## MoRuP in P-62m, (10-10) surface, 15.7 Å film
r²SCAN+rVV10 results
WF: 4.1 eV

## tetragonal Mg1 Mn3 Te4 in No. 115, point defect V_Mg^0, 32-atom simulation cell, with respect to the elemental phases
PET-OMat-S (machine-learned potential) results
formation energy E_f: 2.4 eV

## trigonal Mn1 Ni1 Se1 Te1 in No. 156
GGA-PBE results
remark: doubtful; without LO-TO splitting
top zone-centre optical mode: 188 cm-1

## O1-CoO2 in P-3m1, sheet, 2 layers
PBE+D3(BJ) results
WF: 7.6 eV

## SnPtS2Se2 in P2/m, sheet, 3 layers
LDA results
electron band mass: 1.12 m0

## monoclinic B4 N3 P1 in No. 8, (010) facet, 4.1 Å thick film
GGA-PBEsol results
ionization potential (IP): 5.9 eV

## orthorhombic C1 N2 Ta3 in No. 38, point defect Bi_Ta (3-fold site), Bi doping level: 16.7%
r²SCAN results
electronic DOS in a window of about ±0.4 eV centered on the Fermi energy: 0.332 states/eV per atom

## rhombohedral Pb5 Sb1 in No. 155, point defect V_Pb^0 (next to 10 Pb and 2 Sb), 24-site supercell, μ_Pb at the Pb-rich limit
GGA-PBEsol results
formation energy E_f: 0.5 eV

## rock-salt GaN in Fm-3m, neutral Ga vacancy, 32-atom cell
GGA-PBE results
remark: doubtful: the moment doesn't fit the electron count, so bands are partly filled on this k-mesh
net μ_spin per cell: 1.283 μ_B
highest spin magnetic moment among all atomic sites: 0.084 μ_B

## Cu2HgBr4 in I-42m, Cd substituting for Hg, 1 in 5
r²SCAN results
ΔE_sub: -1.3 eV

## tetragonal thallium monoselenide in No. 140, (101) facet, 10.3 Å thick film
HSE results
calculated band gap E_g: 1.1 eV
measured: bulk TlSe (I4/mcm): band gap 0.74 eV (298 K)

## tetragonal In1 P1 Pd5 in No. 123
LDA results
electronic DOS in a window of about ±0.4 eV centered on the Fermi energy: 0.210 states/eV per atom

## orthorhombic ordered Mg0.5Cd0.5F2 in No. 65, point defect V_Mg^0, +1.5% biaxial strain in the (010) plane ({110} in the parent tetragonal cell), 24-atom supercell, referenced to the pure elements
PBE+D3 results
remark: doubtful: it includes the strain energy of another functional's geometry
formation energy E_f: 12.6 eV

## orthorhombic Mo1 Re1 S4 in No. 51
PBE+D3(BJ) results
average volume per atom: 17 Å³/atom

## rhombohedral indium gallium zinc oxide in No. 160, (11-20) facet, 8.4 Å thick film
MACE-MPA-0+D3(BJ) (machine-learned potential) results
surface energy γ: 1.3 J/m²

## orthorhombic Br1 Cl1 N2 Ti2 in No. 25
r²SCAN+rVV10 results
average volume per atom: 17 Å³/atom

## Fe in Fm-3m, (001) surface, 5.1 Å film
MACE-MPA-0 (machine-learned potential) results
surface energy γ: 2.3 J/m²
measured: Fe (phase not stated): mean surface energy 2 J/m² (at elevated temperature)

## B4 magnesium monoxide, (11-20) facet, 8.3 Å thick film
HSE06+D3(BJ) results
calculated direct band gap: 4.575 eV
measured: bulk MgO (Fm-3m): band gap 7.8 eV

## BaC2N2S2 in C2/c, neutral C vacancy, 28-atom cell, from the pure elements
rSCAN results
remark: doubtful: it includes the strain energy of another functional's geometry
formation energy E_f: 1.9 eV

## BaAl4 in Immm, neutral Al vacancy (4-fold site), under -3% of biaxial strain in the (100) plane, 25-atom cell
GGA-PBE results
avg. 1NN radial relaxation around the defect (+ outward, − inward): -0.093 Å
largest host-atom relaxation distance: 0.195 Å

## AlGaMgO4 in Imma
MACE-MPA-0 (machine-learned potential) results
ΔE_f: -2.7 eV atom⁻¹

## cubic Hf1 N4 Sc3 in No. 221, point defect C_N (next to 2 Hf and 4 Sc), substitution level 1/16
GGA-PBE results
electronic DOS in a window of about ±0.4 eV centered on the Fermi energy: 0.135 states/eV per atom

## SnGeSiN4 in Pm, Bi substituting for Ge (site 2 of 2), 1 in 4
PBE+D3(BJ) results
remark: doubtful: the moment doesn't fit the electron count, so bands are partly filled on this k-mesh
net μ_spin per cell: 0.791 μ_B
highest spin magnetic moment among all atomic sites: 0.229 μ_B

## diantimony tritelluride, point defect Te_Sb^0 in a sheet, 35-site supercell, μ_Te at the Te-rich limit
WC results
remark: doubtful: it includes the strain energy of another functional's geometry
formation energy E_f: 0.8 eV